* gamma′-Co3Ta: r²SCAN volume 11.7 Å³ per atom [observed: volume = 12.36 Å³/atom (diffraction)]
* LaPt4Ag (F-43m): GGA-PBEsol lowest optical phonon at the zone centre (negative if imaginary) 62.18 cm⁻¹, electron-phonon coupling constant λ 0.698, electrons' mean free path at 300 K 3.668 nm
* Ag3Te4V (P-43m, No. 215): LDA bulk modulus 25 GPa
* Al2GaZr (P4/mmm, No. 123), fixed ZrZn2Ga cell: optB86b-vdW density of states within about 0.2 eV of the Fermi level 0.445 states/eV per atom, mean Fermi velocity 7.195 10⁵ m/s
* Ca4ScSe6Y (C2/m, No. 12): r²SCAN lattice constant a 7.099 Å, lattice constant b 12.36 Å, lattice constant c 7.098 Å, density 4.348 g/cm³, mean distance to the nearest neighbour 2.855 Å, β of the conventional cell 109.7 °
* Cu2Hf (P6/mmm, No. 191), (0001) plane strained biaxially by +2.25%: r²SCAN (remark: doubtful) energy relative to the unstrained cell 11.68 meV/atom
* AlMoZn2 (P4/mmm, No. 123), applied [100]–[001] shear of +1.5%: r²SCAN lowest optical phonon at the zone centre (negative if imaginary) 169.1 cm⁻¹
* La3CAs (Pm-3m): PET-MAD-S 1.6 (machine-learned potential) bulk modulus 68 GPa
* wolframite-type ScTaO4 (P2/c): r²SCAN volume 11.7 Å³ per atom
* BaGa2IrRh (I-4m2, No. 119): PET-OMat-S (machine-learned potential) bulk modulus 53 GPa
* AlGaO8Sb2 (P2, No. 3), (001) plane strained biaxially by -1%: PET-OMat-S (machine-learned potential) volume 10.5 Å³ per atom
* AsCaCdSbSr (Cmc21, No. 36), +1% uniaxial strain parallel to [100]: r²SCAN energy relative to the unstrained cell 0.705 meV/atom, uniaxial stress, positive in tension 0.762 GPa
* FNa2NbO3 (I4mm, No. 107): GGA-PBEsol (remark: doubtful) mean electron mass 0.42 electron masses
* CuHfIr (Cmcm, No. 63): HSEsol+SOC theoretical band gap 0.00 eV
* zinc silicon nitride (ZnSiN2) (R3m, No. 160), at 9 gigapascals: r²SCAN+D4 theoretical smallest direct gap 1.402 eV
* MgNa2SiTe4 (I-42m, No. 121): LDA+SOC elastic constant C13 15.21 GPa, elastic constant C33 68.23 GPa, elastic constant C44 9.85 GPa, Poisson's ratio (Hill average) 0.350
* Ga2InN4Sc (C2/m, No. 12): vdW-DF-cx (remark: doubtful: it includes the strain energy of another functional's geometry) energy of formation -0.72 eV per atom
* CdHg2Se3 (P3m1, No. 156): r²SCAN theoretical band gap 0.00 eV
* In2GaAl2P5 (I-4m2): MACE-MPA-0 (machine-learned potential) volume 23.0 Å³ per atom
* MoNi2Ga (P4/mmm): BEEF-vdW lowest optical phonon at the zone centre (negative if imaginary) 130.7 cm⁻¹
* Z phase (CrNNb), +2% strain along the [001] axis, no transverse cell relaxation: OFR2 density of states within about 0.2 eV of the Fermi level 0.377 states/eV per atom, energy relative to the unstrained cell 6.492 meV/atom, uniaxial stress, positive in tension 9.342 GPa
* BaBiCaO6Ta (Cm, No. 8): GGA-PBEsol (remark: without LO-TO splitting) top optical phonon 745 cm⁻¹
* FeCo2PdN (P4/mmm): TM volume 10.9 Å³ per atom
* C4Si2VW (P3m1, No. 156): GGA-PBEsol bulk modulus 228 GPa